Simulation summary

Compound; Space group; Theory; Result; experiment
Rb3Cs3Te2Se4; P-62m; r²SCAN+rVV10 shifted to the HSE06 gap; "refractive index at 589 nm (across c) 1.90; refractive index at 589 nm (along c) 2.41"; -
MgCoAs2O7; P21/c; r²SCAN+U; "hole mass (along b) 10 m_e; hole mass (at 16° from [10−1]) 11 m_e"; -
Sb3O4F; Cc; r²SCAN+rVV10 shifted to the HSE06 gap; "refractive index at long wavelengths 2.08; electronic permittivity 4.32; refractive index at 589 nm 2.16; birefringence at long wavelengths 0.119; birefringence at 589 nm 0.143; Abbe number 19"; -
Sc4GeSe2S; P2/m; DFT-r2SCAN; resistivity times mean free path along worst axis 25.2 ×10⁻¹⁶ Ω m²; -
NpLaN3; Pnma; DFT-r2SCAN; "energy above hull 0.0 meV/atom; cohesive energy 6.09 eV/atom; density 9.30 g/cm³; formation energy with spin-orbit coupling -1.600 eV/atom"; -
Hf4Cu2Zn5; P2/m; DFT-r2SCAN; volume 16.8 Å³/atom; -
La3Ni7Ge4; C2/m; DFT-r2SCAN; "interband ε2 (0.5 eV) 61; interband ε2 (0.75 eV) 39; interband ε2 (1 eV) 35; interband ε2 (1.25 eV) 30; interband ε2 (1.5 eV) 28; interband ε2 (2 eV) 20"; -
MgBaK2Br6; P2_1/c; r²SCAN+rVV10; "energy above hull 57 meV/atom; cohesive energy 3.50 eV/atom; density 3.57 g/cm³"; -
Fe2Zr3; P4/mmm; DFT-r2SCAN; "states at the Fermi level per eV per atom of its element (Zr 4d) 0.74; states at the Fermi level per eV per atom of its element (Fe 3d) 0.56"; -
Al2CdBr6Cl2; P-3; r²SCAN+rVV10; volume 31.8 Å³/atom; -
ScGa; P4/mmm; DFT-r2SCAN; volume 18.6 Å³/atom; ScGa (Cmcm): volume = 19.98 Å³/atom (diffraction)
Ga2RaAs2O7; R32; DFT-r2SCAN; volume 17.8 Å³/atom; -
Ta5N6; P63/mcm; DFT-r2SCAN; resistivity times mean free path along worst axis 21.6 ×10⁻¹⁶ Ω m²; -
BiLaO2Cl2; P4mm; DFT-r2SCAN; "mean Bader basin volume (La) 18.4 Å³; mean Bader basin volume (Bi) 19.0 Å³; mean Bader basin volume (O) 12.5 Å³; mean Bader basin volume (Cl) 26.5 Å³"; -
ZnLaGeO; P4/nmm; DFT-r2SCAN; "electrons per atom (filled shells, Ge 4s) 1.6; band centre from the Fermi level (filled shells, Ge 4s) -8.21 eV; electrons per atom (filled shells, Ge 4p) 3.5; band centre from the Fermi level (filled shells, Ge 4p) -2.10 eV; electrons per atom (filled shells, O 2p) 4.7; band centre from the Fermi level (filled shells, O 2p) -3.80 eV"; -
FeHf3C; Cmcm; DFT-r2SCAN; "plasma frequency 2.25 eV; rms Fermi velocity 2.27 ×10⁵ m/s; resistivity times mean free path 23.4 ×10⁻¹⁶ Ω m²; lowest plasma frequency 1.29 eV; highest plasma frequency 3.12 eV; resistivity times mean free path along best axis 12.9 ×10⁻¹⁶ Ω m²"; -
LaCaSr2O4; P2/m; DFT-r2SCAN; "electrons per atom (filled shells, La 5d) 1.7; band centre from the Fermi level (filled shells, La 5d) -4.18 eV; electrons per atom (filled shells, La 4f) 0.2; band centre from the Fermi level (filled shells, La 4f) -4.75 eV; electrons per atom (filled shells, O 2p) 5.2; band centre from the Fermi level (filled shells, O 2p) -5.22 eV"; -
Y6NiS5; C2/m; DFT-r2SCAN; "colour CIELAB (L*) 67; colour CIELAB (a*) 2; colour CIELAB (b*) 15; colour CIELAB (C*) 15"; -
Cr2CAs; R-3m; DFT-r2SCAN; "interband ε2 (0.5 eV) 38; interband ε2 (0.75 eV) 28; interband ε2 (1 eV) 25; interband ε2 (1.25 eV) 29; interband ε2 (1.5 eV) 27; interband ε2 (2 eV) 29"; -
OsYBaO6; P312; r²SCAN shifted to the HSE06 gap; "refractive index at 589 nm (across c) 1.39; refractive index at 589 nm (along c) 1.78"; -
UO2Br2·3H2O; P2_1/c; r²SCAN+rVV10; "nearest neighbours (O–H) 0.97 Å; nearest neighbours (U–O) 1.76 Å; nearest neighbours (H–Br) 2.26 Å"; -
Mn8O13F3; P1; r²SCAN+U; "magnetisation 1.34 T; spin polarisation at Fermi level 100 %"; -
CoNa6Br6Cl2; R-3m; r²SCAN+U+rVV10; "hole mass (in the ab plane) 2.6 m_e; hole mass (along c) 2.5 m_e"; -
SnTl3Li4; I4/mmm; DFT-r2SCAN; "states at the Fermi level per eV per atom of its element (Tl 6s) 0.069; states at the Fermi level per eV per atom of its element (Tl 6p) 0.44; states at the Fermi level per eV per atom of its element (Sn 5s) 0.057; states at the Fermi level per eV per atom of its element (Sn 5p) 0.36"; -